Calculated properties

1. GaAlO3 [#8]: PBE0@PBE computed smallest direct gap 5.597 eV; vs measured: GaAlO3 (alloy, R-3c): band gap 6.45 eV (film, XPS energy-loss onset)
2. Fe2Co5Ni [#123]: PBEsol lattice parameter a 2.444 Å, c 14.14 Å, density 9.142 g/cm3, nearest-neighbor distance averaged over all atoms 2.443 Å, shortest bond length from Ni to its first coordination sphere 2.444 Å, distance from Ni to its farthest first-shell neighbor 2.453 Å
3. VPtTe4 [#10]: PBE+D3(BJ) ΔHf -0.28 eV/atom
4. Nb3MoCo12 [#123]: SevenNet-0 (machine-learned potential) incompressibility 225 GPa
5. ScBSe3 [#119], (001) in-plane biaxial strain of +3%, no out-of-plane cell relaxation: PBE nearest-neighbor distance averaged over all atoms 2.377 Å, shortest bond length from B to its first coordination sphere 2.202 Å, distance from B to its farthest first-shell neighbor 2.202 Å
6. CoNiSi4 [R-3m], +2% biaxial strain in the (0001) plane, other dimensions held: r2SCAN density of states within about 0.2 eV of the Fermi energy 0.177 states/eV per atom, E_strain 13.45 meV per atom, average in-plane stress (σxx + σyy)/2 (tensile > 0) 8.242 GPa
7. Pt5InPb [#123]: PBEsol density of states within about 0.2 eV of the Fermi energy 0.464 states/eV per atom
8. Cs2BaZrS4 [P-3m1], at 0.5 GPa: PBE volume per atom 30.8 Å^3/atom
9. wurtzite GaN [P63mc]: PBEsol (remark: without LO-TO splitting) top zone-centre optical mode 679 cm-1; vs measured: highest zone-centre phonon 692 cm⁻¹ (300 K, inelastic x-ray scattering)
10. rock-salt ZrN: rSCAN volume per atom 12.0 Å^3/atom; vs measured: volume 11.99 Å³/atom (diffraction)
11. calcite-type VBO3 [#167]: PBE C13 118.6 GPa, C33 230.6 GPa, C44 86.31 GPa, largest local spin magnetic moment μ_spin 1.589 Bohr magnetons, ν (Hill average) 0.286, polycrystalline P-wave velocity 8.840 km/s
12. 1T-SnSSe: PBE+D3(BJ) computed smallest direct gap 1.232 eV